1. β-Nb2N (P-31m), Ta substituting for Nb, 16.7% Ta: DFT (PBE) electronic density of states near the Fermi level (within about 0.4 eV) 0.406 states/eV per atom
2. rock-salt ZrN: DFT (LDA) V/N 11.7 Å^3/atom; vs experiment: volume 11.99 Å³/atom (diffraction)
3. TiO2(B) (C2/m), (110) surface, 10.7 Å film: DFT (PBE) (remark: doubtful: it includes the strain energy of another functional's geometry) surface energy σ 0.53 J m-2; vs experiment: TiO2 (rutile, P42/mnm): mean surface energy 2.2 J/m² (anhydrous surface)
4. face-centered cubic Ir(001), slab thickness = 17.3 Å: DFT (PBEsol) average nearest-neighbor distance ⟨d_NN⟩ 2.675 Å, film thickness measured between the outermost atomic centers 15.16 Å, shortest nearest-neighbor distance 2.637 Å
5. CuPt-type In0.5Ga0.5As: DFT (PBEsol) E_f -0.23 eV atom⁻¹
6. ordered Ta0.5Nb0.5C (No. 166): DFT (LDA) electronic density of states near the Fermi level (within about 0.4 eV) 0.334 states/eV per atom
7. Cu3NF3 (No. 221), carbon replacing nitrogen, on 1 of 4 sublattice sites: DFT (PBEsol) unit-cell edge length a 4.150 Å, doped-site bond distance d_avg, averaged over the 6 nearest neighbours 2.015 Å, ΔV/V (per-atom volumes) 0.200 %
8. CuInTe2 (P3m1), (11-20) surface, 6.6 Å film: hybrid DFT (HSE06) E_vac − E_VBM 5.32 eV
9. HfS3 (No. 11), two-dimensional structure, 2-layer: DFT (PBEsol) E_vac − E_VBM 5.89 eV
10. Sn3PtS8 (R-3m): WC (remark: doubtful: it includes the strain energy of another functional's geometry) E_f -0.49 eV atom⁻¹
11. Si2CGe (No. 122), antimony replacing germanium, on 1 of 8 sublattice sites: DFT (r2SCAN) unit-cell edge length a 5.025 Å, lattice constant c 9.568 Å, doped-site bond distance d_avg, averaged over the 4 nearest neighbours 2.518 Å, ΔV/V (per-atom volumes) 1.363 %
12. zinc-blende HfC (F-43m), (110) surface, 8.8 Å film: DFT (r2SCAN) CBM depth below vacuum 2.92 eV
13. SiGe (I-4m2), S substituting for Ge (next to 2 Ge and 2 Si), under -0.8% of biaxial strain in the (001) plane, 1 in 15: hybrid DFT (HSE06) calculated max. energy gap near E_F 0.790 eV, calculated ε(lowest unoccupied) − ε(highest occupied) 0.000 eV; vs experiment: Si0.5Ge0.5 (alloy, amorphous): optical gap 1.45 eV (film, hydrogenated a-Si,Ge:H, about 50 at.% Ge, glow discharge, Tauc plot)
14. ordered Ga0.6Al0.4As0.4Sb0.6 (No. 8), neutral antimony-on-aluminum antisite (next to 4 Sb), 30-site supercell: LAK (remark: doubtful) total spin magnetic moment of the cell 0.218 μ_B, maximum atom-resolved spin moment 0.049 μ_B
15. Co2NbScSb2(11-20) (No. 160), slab thickness = 4.2 Å: PET-OMat-S (machine-learned potential) surface energy σ 1.48 J m-2
16. ordered Na0.6K0.4F (No. 166), neutral hydrogen interstitial, 30-site supercell: DFT (PBE) total spin magnetic moment of the cell 1 μ_B, maximum atom-resolved spin moment 0.362 μ_B
17. Mg2MnSe3 (C2/m): DFT (PBEsol) maximum atom-resolved spin moment 4.207 μ_B
18. V2MnCo (P4/mmm): MACE-MPA-0 (machine-learned potential) E_f -0.21 eV atom⁻¹
19. Au2Bi (Fd-3m), neutral Bi-on-Au antisite, 24-atom cell: DFT (r2SCAN) (remark: doubtful) electronic density of states near the Fermi level (within about 0.4 eV) 0.348 states/eV per atom
20. LiCsTeO4 (No. 82): HSE06@PBE calculated energy band gap 4.66 eV
21. CdSnSb2 (R3m), neutral Cd-on-Sb antisite (next to 3 Cd and 1 Sn), 28-atom cell, from the pure elements: DFT (PBEsol) formation energy E_f 0.87 eV
22. AlGaInAs3 (No. 8): DFT (PBE) V/N 25.5 Å^3/atom
23. Cd2Mg4SSe2Te3 (No. 8): PBE+D3(BJ) electron effective mass m* 0.18 m_e
24. In3Al2ScN6 (No. 12): vdW-DF2 (remark: doubtful: it includes the strain energy of another functional's geometry) E_f -0.49 eV atom⁻¹
25. WSnTe3Se (C2/m): DFT (r2SCAN) V/N 31.6 Å^3/atom
26. Sr3CaMg8 (P3m1): PET-MAD-S 1.6 (machine-learned potential) polycrystalline shear wave velocity 2.766 km s⁻¹, Debye temperature from elastic constants 289.4 K
27. CrW2NbP2(110) (No. 99), slab thickness = 9.0 Å: PBE+rVV10L (remark: doubtful) work function Φ 4.76 eV
28. rock-salt PbSe, neutral lead-site vacancy, supercell size: 32 atoms, chemical potential limit: Se-rich: rev-vdW-DF2 (remark: doubtful) formation energy E_f 1.42 eV
29. FeCl2 (No. 136): DFT (PBE) (remark: not the ground state) V/N 21.1 Å^3/atom; vs experiment: FeCl2 (R-3m): volume 21.91 Å³/atom (diffraction)
30. chalcopyrite AgGaS2 (I-42d), (110) surface, 7.9 Å film: PBE+rVV10L E_vac − E_VBM 5.94 eV
31. ordered Sn0.1Ge0.7Si0.2 (No. 160): DFT (PBEsol) E_f 0.05 eV atom⁻¹
32. NbLaBa2O6(010) (No. 12), slab thickness = 12.1 Å: DFT (PBEsol) E_vac − E_VBM 5.01 eV